DFT results

formula; space group; case; method; remark; V/N [Å³/atom]; lab value
Ti3GeO8; P3m1; +2% biaxial strain in the (11-20) plane; PBEsol; -; 23.9; -
hcp Cd; P6_3/mmc; -; SevenNet-l3i5 (machine-learned potential); -; 23.0; volume = 21.59 Å³/atom (diffraction)
PHF2; P212121; at 3 GPa; r2SCAN+D3(BJ); -; 10.6; -
La5In3 intermetallic; P6_3/mcm; -; r²SCAN; -; 35.0; -
2H-SnS2; P-3m1; -; LDA; -; 21.7; -
CoNiSi4; R-3m; -; PET-MAD-S 1.6 (machine-learned potential); -; 12.6; -
Ni3Al4 intermetallic; C2/m; -1% uniaxial strain parallel to [010]; MEAM (force field); doubtful: it relaxed to a cell whose proportions differ from the given one's by over 8%; 13.9; -
Mg3PH3; Pm-3m; -; PET-OMat-S (machine-learned potential); -; 16.0; -
CdCs2S2O6; R-3m; -; LDA; -; 16.4; -
Pb2ZrTiO6; P4mm; -3% uniaxial strain along [110]; PBEsol; -; 13.4; -
tetragonal WSi2; I4/mmm; -2.25% biaxial strain in the (100) plane; AM05; -; 12.9; unstrained WSi2 (I4/mmm): volume = 13.48 Å³/atom (diffraction)
NbTi3O8 (niobium titanium oxide); C2/m; (001) plane strained biaxially by -2.4%; GFN1-xTB (tight binding); -; 9.2; -
Hf2AuAl3; R-3m; -1.2% biaxial strain in the (11-20) plane; LDA; -; 16.4; -
ordered Ga1.5Al0.5O3; Cm; (010) plane strained biaxially by -1.5%; GFN1-xTB (tight binding); -; 10.9; -
Sc4InAlN6 (scandium indium aluminum nitride); C2/m; -2% uniaxial strain parallel to [001]; r²SCAN; -; 11.0; -
AlV4SiC2; Pm; pressure: 20 GPa; PBEsol; -; 10.5; -
face-centered cubic Rh; -; -; GFN1-xTB (tight binding); -; 14.2; volume = 13.75 Å³/atom (diffraction)
Cs3AuTe (cesium gold telluride); P6_3/mmc; pressure: 1 GPa; PET-OMat-S (machine-learned potential); -; 57.1; -
HfVB2 (hafnium vanadium boride); P6_3/mmc; -; PBE; -; 11.9; -
Sn3GeO8; I-42m; -; PBEsol; -; 10.9; -
rock-salt AgF; Fm-3m; -; AM05; -; 14.8; volume = 14.89 Å³/atom (diffraction)
Sn2PbSi; Pmm2; -; MACE-MPA-0 (machine-learned potential); -; 32.6; -
CaCdBr4 (calcium cadmium bromide); P2/m; -1.5% uniaxial strain parallel to [001]; PET-OMAD-S+D3(BJ) (machine-learned potential); -; 27.9; -
LaYAl2O6 (lanthanum yttrium aluminum oxide); R32; -2% uniaxial strain parallel to [0001]; PET-MAD-S 1.6 (machine-learned potential); -; 10.4; -
VBaO2S; Pmm2; alternating spin-up and spin-down (001) planes; PBEsol; -; 16.9; -
ordered Sn0.25Si0.25Ge0.5; Cm; -; WC; -; 25.1; -
BaFe2ZrO6 (barium iron zirconium oxide); R3; -; PBEsol; -; 12.0; -
SnO (tin oxide); Pmn2_1; (010) plane strained biaxially by -1.2%; rVV10; -; 19.4; unstrained SnO (P4/nmm): volume = 17.46 Å³/atom (diffraction)
AgAuCd2Bi2 intermetallic; R3m; -; PBE; -; 26.5; -
Ba3ZrTi2O9 (barium zirconium titanium oxide); P4mm; -1.2% uniaxial strain parallel to [100]; rigid-ion Morse (force field); -; 13.5; -
Be; P6_3/mmc; (0001) plane strained biaxially by -0.8%; AM05; -; 7.7; unstrained Be (P63/mmc): volume = 8.11 Å³/atom (diffraction)
CdZn3O4; Pm; +2% uniaxial strain along [010]; MACE-MPA-0 (machine-learned potential); -; 13.5; -